DFT results

HSE06+D3(BJ) run on 1T-SnSe2 (space group #164), +1.5% [1-100] uniaxial strain finished: calculated Eg = 1.2 eV [experiment: unstrained SnSe2 (P-3m1): band gap = 1.23 eV (piezoreflectance and absorption)]